Computed values

When Cd₂HgZn₃S₆ (space group P3m1) is calculated with MACE-MPA-0+D3(BJ) (machine-learned potential), the elastic constant C44 is 14.82 GPa, the Poisson's ratio (Hill average) is 0.364, the longitudinal speed of sound in a polycrystal is 4.239 km/s, the transverse speed of sound in a polycrystal is 1.958 km/s and the elastic Debye temperature is 233.0 K.
When ordered Ga₀.₆₂₅Al₀.₃₇₅Se (space group P3m1) is calculated with MACE-MPA-0+D3(BJ) (machine-learned potential), the shear modulus (Hill average) is 20.75 GPa, the Young's modulus (Hill average) is 52.40 GPa, the elastic constant C11 is 88.47 GPa, the elastic constant C12 is 28.48 GPa, the elastic constant C13 is 15.50 GPa and the elastic constant C33 is 51.12 GPa.
We ran rev-vdW-DF2 on MoSTe (space group R3m) (-0.8% isotropic strain within the (0001) plane) and found that its lowest optical phonon at the zone centre (negative if imaginary) is 159.4 cm⁻¹.
When SiGe₅ (space group I4̄m2) (P = 4.5 GPa) is calculated with HSE06@PBE, the computed smallest direct gap is 0.919 eV.
We ran MACE-MPA-0 (machine-learned potential) on Fe₃Ni₂Co₃Ga₂ (space group P4mm) and found that its energy of formation is -0.16 eV per atom.
When gallium(III) antimonide (+4.5% biaxial strain in (001), no Poisson relaxation) is calculated with PBEsol (remark: without LO-TO splitting), the top optical phonon is 197 cm⁻¹. In the lab, GaSb (F-43m) shows a highest zone-centre phonon of 226 cm⁻¹ (by Raman scattering, on a bulk sample).
When Rb3MgMn2F9 (space group P63/mmc) is calculated with PBE+U, the volume is 15.8 Å³ per atom.
When HfZrTiN₃ (space group P3m1) is calculated with LDA, the computed band gap is 0.00 eV.
We ran PBE on B2 W₀.₅Mo₀.₅ and found that its density of states within about 0.2 eV of the Fermi level is 0.529 states/eV per atom.
When Pt₃TeSe₅ (space group Cm) (+1.6% biaxial strain in (010), no Poisson relaxation) is calculated with PBE+D3(BJ), the mean distance to the nearest neighbour is 2.556 Å, the shortest distance from Te to its first shell of neighbours is 2.646 Å and the longest distance from Te to its first shell of neighbours is 2.671 Å.
When gray As (space group R-3m) (-1.2% uniaxial strain along [1-100]) is calculated with PBE+D3(BJ) (remark: without LO-TO splitting), the top optical phonon is 241 cm⁻¹. As measured, As (R-3m) has a highest zone-centre phonon of 256 cm⁻¹ (at room temperature, by Raman spectroscopy, on a single crystal).
When SnReTe₄ (space group P2/m) is calculated with rev-vdW-DF2, the energy of formation is 0.03 eV per atom.